First-principles data

MoSeTe in P63mc, neutral Se interstitial, 24-atom cell by rev-vdW-DF2 => largest shift of a host atom 0.369 Å
monoclinic In3Al3As5P in Cm, #8 by PBEsol => energy of formation -0.3 eV per atom
Ge3Si3P4As2, S(As) (next to 2 Ge and 1 Si) in a sheet, 16.7% S by PBEsol (remark: doubtful: the k-mesh, or the interpolation on it, may be too coarse) => change in area per atom 0.040 %
rhombohedral ordered Si2.5GeSn0.5C in R3m, #160, B(C) (site 1 of 2), 16.7% B by r²SCAN => density of states within about 0.4 eV of the Fermi level 0.141 states/eV per atom
trigonal ordered GaTe0.75S0.25 in P3m1, #156, under -2% of biaxial strain in the (0001) plane by HSE06@PBE => calculated widest gap near the Fermi level 1.027 eV, calculated gap between filled and empty levels 1.027 eV
tetragonal Na5Cd2As3 (sodium cadmium arsenide) in I4/mmm, #139 by PBEsol => density of states within about 0.4 eV of the Fermi level 0.110 states/eV per atom
ζ′-Au5Sn, neutral Vac(Au) (next to 9 Au and 3 Sn), 24-atom cell, Au-rich by PBEsol (remark: doubtful) => defect formation energy 0.4 eV
rhombohedral ordered Hf0.5Zr0.5C(11-20) slab in R-3m, #166, 4.9 Å film by PBEsol => density of states within about 0.2 eV of the Fermi level 0.485 states/eV per atom
tetragonal AgCoAl intermetallic in I4mm, #107, (1 1 0) facet, 10.2 Å film by PBEsol => density of states within about 0.2 eV of the Fermi level 0.734 states/eV per atom
GeSi4C in Imm2, neutral C vacancy, 30-atom cell, from the pure elements by SevenNet-l3i5 (machine-learned potential) (remark: doubtful: it relaxed to a cell whose proportions differ from the given one's by over 8%) => defect formation energy 0.1 eV
cubic ordered InAs0.25P0.75 in P-43m, #215 by PBE => density 4.787 g/cm³, mean distance to the nearest neighbour 2.597 Å, lattice constant a 6.014 Å, mean distance from P to its 4 nearest neighbours 2.590 Å, mean distance from As to its 4 nearest neighbours 2.647 Å
tetragonal Cu2TlTe2 (copper thallium telluride) in I4/mmm, #139, (1 0 0) facet, 5.9 Å film by r²SCAN => work function 5.0 eV
hexagonal AlCu intermetallic in P-6m2, #187 by PET-MAD-S 1.6 (machine-learned potential) => volume 13 Å³ per atom [measured: AlCu (C2/m): volume = 14.03 Å³/atom (diffraction)]
monoclinic ordered Sc0.8In0.2N(1 0 0) slab in C2/m, #12, 13.8 Å film by PBEsol => work function 3.5 eV
gallium(III) antimonide by MACE-MPA-0 (machine-learned potential) => highest zone-centre vibration of the computed cell 199.4 cm⁻¹
orthorhombic ordered PbZr0.5Ti0.5O3 in Amm2, #38 by PBEsol => lattice constant a 4.021 Å, lattice constant b 8.008 Å, lattice constant c 8.367 Å, density 8.007 g/cm³, mean distance to the nearest neighbour 2.039 Å, shortest distance between two atoms 1.775 Å
orthorhombic ordered SrNiSi0.5Ge0.5 in Pmm2, #25, neutral Vac(Ni) (next to 1 Ge and 2 Si), 24-atom cell, from the pure elements by SevenNet-0 (machine-learned potential) => defect formation energy 1.2 eV
rhombohedral PdPtSTe in R3m, #160, atomically thin sheet, 1 layer by r2SCAN+D3(BJ) => mean distance to the nearest neighbour 2.460 Å, height between the outermost atoms 3.777 Å, lattice constant a 3.788 Å
orthorhombic In4P2NSb in Pmm2, #25 by r²SCAN => density of states within about 0.4 eV of the Fermi level 0.118 states/eV per atom
PNbS4 in I-4, (100) surface, 5.6 Å film by HSE06 (remark: doubtful: the cells may differ in a second way, such as a distortion that only some of them made, so their differences needn't come from the stated change) => ionization potential 6.5 eV
orthorhombic Ru2Si (ruthenium silicide) in Pnma, #62, (0 0 1) facet, 11.1 Å film by PBEsol => density of states within about 0.2 eV of the Fermi level 0.844 states/eV per atom
monoclinic Bi5Sb3Te3Se3 in Cm, #8 by PBE => volume 33 Å³ per atom
monoclinic germanium monophosphide in C2/m, #12, atomically thin sheet, 1 layer by PBE+D3(BJ) => ionization potential 5.6 eV
ordered AlTe0.5Se0.125S0.375, neutral Se(Te) (site 1 of 2) in a sheet, 32-atom cell by PBEsol (remark: doubtful) => ionization potential 5.1 eV